DFT results

r2SCAN predicts that zinc pyrovanadate (P1̄) has a volume of 11.7 Å³ per atom. In experiments on Zn2V2O7 (C2/m), the volume is 12.71 Å³/atom (diffraction).
r²SCAN+rVV10 predicts that Mo₂Sb₃P₂ (Pmmm) has a density of 6.91 g/cm³, an energy above competing phases of 170 meV/atom, a cohesive energy of 4.17 eV/atom and a states at Fermi level of 0.46 per eV per atom.
r2SCAN predicts that Ta₂MgN₄ (I4̄2d) has a formation energy of -1.27 eV per atom.
HSE06 predicts that Ba(VO)₂F₈·H₂O (Fdd2) has a computed band gap of 4.56 eV.
r2SCAN predicts that InZnNi₃MnBaGeAs (P4/nmm) has a net magnetic moment of 0.00 μB per atom.
r2SCAN predicts that GaSc₂P (Cmcm) has a bulk modulus of 88 GPa.
r2SCAN predicts that the (11-20) surface of Ir3B (R-3c) has a surface energy of 2.00 J/m².
r2SCAN predicts that CaMnBeP2 (P21/c) has a volume of 17.7 Å³ per atom.
r2SCAN predicts that CrMg₃N₄ (Pmn2₁) has a volume of 12.0 Å³ per atom.
r²SCAN+rVV10 gives H₂Si₂CO₃ (R3m) a bulk modulus of 26 GPa.
r2SCAN gives Ti₂Ba₂Te₅ (I4/mmm) a largest atomic moment of 0.99 μB, a magnetisation of 0.00 T, a size of the spin polarisation at Fermi level of 0.00 % and a lead of parallel spins over the best other order of -6 meV per magnetic atom.
r2SCAN gives MoTi₄C₃N₂ (P6₃/mmc) a density of 5.92 g/cm³, an energy above competing phases of 13 meV/atom, a cohesive energy of 6.91 eV/atom and a states at Fermi level of 0.30 per eV per atom.
r²SCAN+U predicts that VCsF₃ (P6₃mc) has a net magnetic moment of 0.00 μB per atom.
r2SCAN predicts that TiCr2Al (Fm-3m) has a formation energy of -0.12 eV per atom.
r2SCAN gives Ta3N4 (Cmmm) a formation energy of -1.16 eV per atom.
HSE06 gives silicon pyrophosphate (P6₃/m) a volume of 11.7 Å³ per atom. Measurements on SiP2O7 (P21/c) find a volume of 10.88 Å³/atom (diffraction).